First-principles data

## ZnTe (space group F-43m)
DFT (PBE) results
volume: 29.7 Å³/atom
measured: volume 28.22 Å³/atom (diffraction)

## orthorhombic KLi₂AuO₂ (space group No. 44)
DFT (PBE) results
energy relative to the I4mm order: 269.0 meV/atom

## Sn2GeSiO8 (space group Pm), +0.75% biaxial strain in the (001) plane
DFT-LDA results
hole mass (harmonic mean over directions): 1.486 m_e

## TeSe5 (space group P1), -3% uniaxial strain along [001], other dimensions held
GW (G0W0@PBE) results
theoretical band gap: 0.70 eV

## monoclinic ordered Si₀.₅Ge₂.₅N₄ (space group No. 6), uniaxially strained by -0.75% along [001]
PET-OMat-S (machine-learned potential) results
lowest optical phonon at the zone centre (negative if imaginary): 111.3 cm⁻¹

## epsilon-iron monosilicide (space group No. 198), +2.4% [001] uniaxial strain, lateral dimensions fixed
CHGNet 0.3.0 (machine-learned potential) results
remark: without LO-TO splitting
highest zone-center phonon frequency: 234 cm-1
measured: unstrained FeSi (cubic, P213): highest zone-centre phonon 466 cm⁻¹ (single crystal, 20 K, infrared reflectivity with Kramers-Kronig analysis)

## hexagonal lanthanum monotelluride (space group No. 194), in the YTe lattice
SCAN results
remark: doubtful
mean Fermi velocity: 3.518 10⁵ m/s

## tetragonal BiVSi₂S₂ (space group No. 99), in the ScVSi₂S₂ lattice
DFT (PBE) results
density of states within about 0.2 eV of the Fermi level: 0.528 states/eV per atom